Computed values

PBEsol run on Al₄CuRu₂ (I4/mmm, No. 139) finished: density of electronic states g(E) within roughly 0.2 eV on either side of the Fermi level = 0.445 states/eV per atom
PBEsol+DMFT run on Al₄Cu₂Fe (R-3m, No. 166) finished: maximum PM-phase persistent d-shell moment = 0.396 Bohr magnetons, largest instantaneous d-shell magnetic moment = 1.660 Bohr magnetons, quasiparticle mass renormalization = 1.361
WC run on V2Cu (Fmmm), +1.6% biaxial strain in the (001) plane finished: density of electronic states g(E) within roughly 0.2 eV on either side of the Fermi level = 0.853 states/eV per atom, average electron speed at the Fermi level = 3.265 10⁵ m/s, energy relative to the unstrained structure = 5.618 meV atom⁻¹, mean in-plane stress (negative in compression) = 3.951 GPa
TPSS run on MgCd2Zn2O5 (C2) (remark: doubtful: it includes the strain energy of another functional's geometry) finished: ΔE relative to the I-4m2 configuration = -1.931 meV atom⁻¹
r²SCAN+rVV10 run on Ga₅AlN₅As (P3m1, No. 156), at 12 GPa finished: atomic volume = 12 Å3/atom
r2SCAN run on Al₃RhMg₂ (R-3m, No. 166), at 10 GPa finished: unit cell dimension a = 5.110 Å, cell length c = 12.18 Å, D_calc = 4.205 g/cm³, avg. NN distance r_NN = 2.641 Å, shortest Al nearest-neighbour distance = 2.509 Å, maximum distance from Al to its first-shell neighbors = 2.991 Å
rev-vdW-DF2 run on Sb₄As₂TeS₃ (Cm, No. 8), -0.8% uniaxial strain along [010] finished: atomic volume = 26 Å3/atom
mBEEF run on Ru₆TiSi₅ (Cmmm, No. 65) (remark: doubtful: it includes the strain energy of another functional's geometry) finished: formation enthalpy = -0.8 eV/atom
SOGGA run on MnAlGe (manganese aluminum germanide) (Pmmn, No. 59), spins up-down-up-down finished: net magnetization = 0.0 μB/atom; vs measured: MnAlGe (P4/nmm): net moment = 0.567 μB/atom (extrapolated to 0 K, by magnetisation measurements, on a single crystal)
rVV10 run on Sn2NiF6 (P-3), spins alternating (10-10) planes finished: atomic volume = 14 Å3/atom
PBEsol run on CoAg2Cu3 (P3m1) (remark: doubtful) finished: spin polarization near E_F = -44.55 %
r²SCAN+D3(BJ) run on La₂Na₂NCl₅ (I4/mmm, No. 139) finished: D_calc = 3.151 g/cm³, avg. NN distance r_NN = 2.741 Å, unit cell dimension a = 5.503 Å, cell length c = 17.93 Å, ⟨d⟩ from the N site to its 6 NNs = 2.789 Å
r2SCAN run on Y2ScAlN4 (Cmmm) finished: orientationally averaged effective hole mass (harmonic average) = 0.365 m0, Voigt–Reuss–Hill shear modulus = 119.1 GPa, aggregate Young's modulus Y (VRH) = 292.3 GPa, Poisson's ratio from the Hill-averaged bulk and shear moduli = 0.227, longitudinal wave velocity of the polycrystalline aggregate = 8.200 km/s
LDA run on PtW₃ (Pm-3n, No. 223), on the lattice of Cr3Pt finished: density of electronic states g(E) within roughly 0.2 eV on either side of the Fermi level = 0.632 states/eV per atom
r2SCAN run on Co4Pd (R-3m) finished: formation enthalpy = 0.1 eV/atom
HSE06 run on PbTl₂HgBr₄ (C2/m, No. 12), -0.5% biaxial strain in the (100) plane finished: calculated smallest valence-to-conduction band gap at the same k-point = 2.922 eV
MEAM (force field) run on L10 CoPt (P4/mmm) finished: atomic volume = 14 Å3/atom; vs measured: volume = 13.34 Å³/atom (diffraction)
LAK run on Ga₂IrBa (P6₃/mmc, No. 194) finished: density of electronic states g(E) within roughly 0.2 eV on either side of the Fermi level = 0.693 states/eV per atom
HSE06 run on Ga₅InAl₂As₇Sb (Pm, No. 6), +0.5% uniaxial strain along [001] (remark: doubtful: the result may owe much to the strain of another method's geometry) finished: calculated E_g = 0.4 eV
LDA run on K2GeBr4 (I4/mmm) finished: calculated E_g = 1.0 eV
PBE0 run on SiC (silicon carbide) (I-4, No. 82) finished: calculated smallest valence-to-conduction band gap at the same k-point = 2.812 eV; vs measured: SiC (3C, F-43m): smallest direct gap = 6.0 eV (298 K)
HSE06 run on Mo₆Ti (Fmmm, No. 69) finished: atomic volume = 15 Å3/atom
PBEsol+D3(BJ)+SOC run on AgInGa5 (P4/mmm), +2.4% biaxial strain in the (110) plane finished: calculated E_g = 0.0 eV
r2SCAN run on PbFe₅ (P4/mmm, No. 123) finished: atomic volume = 14 Å3/atom
r2SCAN run on Ga₂Li₂Se₃S (Fmm2, No. 42) finished: atomic volume = 21 Å3/atom
r2SCAN run on B2 AlIr, +0.75% uniaxial strain along [001] finished: energy relative to the unstrained structure = 0.769 meV atom⁻¹, uniaxial normal stress (compression negative) = 2.034 GPa
mBEEF run on NbMoSi2C4 (P3m1), P3m1 order with 40% unlike pairs finished: density of electronic states g(E) within roughly 0.4 eV on either side of the Fermi level = 0.440 states/eV per atom
HSE06 run on Ag₂GeSTe₂ (Cmc2₁, No. 36), +1.6% uniaxial strain along [100], other dimensions held finished: calculated E_g = 0.7 eV
rev-vdW-DF2 run on PoBiBr (P3m1, No. 156) finished: formation enthalpy = -0.6 eV/atom
r²SCAN+SOC run on Al₄Au₃Ba₂As (P-4m2, No. 115) finished: formation enthalpy = -0.7 eV/atom
r²SCAN+rVV10 run on HfZrSe₂Te₂ (P2/m, No. 10), +1.5% uniaxial strain along [100] finished: maximum distance from Zr to its first-shell neighbors = 2.901 Å, mean ε_trans = -0.132 %
CHGNet 0.3.0 (machine-learned potential) run on CoLa₂MgO₆ (R-3, No. 148), +1.6% uniaxial strain along [0001] finished: atomic volume = 12 Å3/atom